Simulation summary

[r2SCAN+rVV10] TlRe3Se4Cl2 in #2: cell volume per atom = 23.6 Å³ per atom
[r2SCAN] Li2Mg2S3 in #44: cell volume per atom = 20.1 Å³ per atom
[r2SCAN+rVV10] PbBi2HgTe4 in #156: cell volume per atom = 34.5 Å³ per atom
[r2SCAN] Li2Te in #62: cell volume per atom = 21.5 Å³ per atom; vs experiment: Li2Te (Fm-3m): volume 22.93 Å³/atom (diffraction)
[r2SCAN+rVV10] GaTeF in Cmce: cell volume per atom = 26.5 Å³ per atom
[r2SCAN+rVV10] C3N4 in #187: cell volume per atom = 9.5 Å³ per atom
[r2SCAN] Li4EuP2 in #166: cell volume per atom = 17.2 Å³ per atom
[r2SCAN] Th2AsO3 in I4/mmm: cell volume per atom = 17.6 Å³ per atom
[r2SCAN] ThHg in #221: cell volume per atom = 27.9 Å³ per atom
[r2SCAN+rVV10] LiScSe2 in Fd-3m: cell volume per atom = 20.3 Å³ per atom
[r2SCAN] Y2MgHfSb2 in #115: cell volume per atom = 24.9 Å³ per atom
[r2SCAN+D4] Bi2ZnTe4 in #5: cell volume per atom = 33.8 Å³ per atom
[HSE06] PbBiO2Br in #63: cell volume per atom = 21.0 Å³ per atom
[r2SCAN] HoTl3In4 in #123: cell volume per atom = 26.8 Å³ per atom
[PBEsol] Mg2RhSn in #216: cell volume per atom = 17.3 Å³ per atom
[r2SCAN] Lu3Sc3Ru2 in C2: cell volume per atom = 22.3 Å³ per atom
[r2SCAN+rVV10] RbTh2PdAs3 in #187: cell volume per atom = 28.2 Å³ per atom
[r2SCAN] Rb2RhH5 in P4/mmm: cell volume per atom = 17.3 Å³ per atom
[PBEsol] CaPdZn4 in #187: cell volume per atom = 16.8 Å³ per atom
[r2SCAN+D4] TeO2Cl2 in #64: cell volume per atom = 19.6 Å³ per atom
[r2SCAN] LaB2C4 in C2/c: cell volume per atom = 12.1 Å³ per atom
[r2SCAN] KYCu2P2 in #164: cell volume per atom = 20.1 Å³ per atom
[r2SCAN] KTlF2 in Fm-3m: cell volume per atom = 18.0 Å³ per atom
[r2SCAN] Ti9Rh7 in #8: cell volume per atom = 15.3 Å³ per atom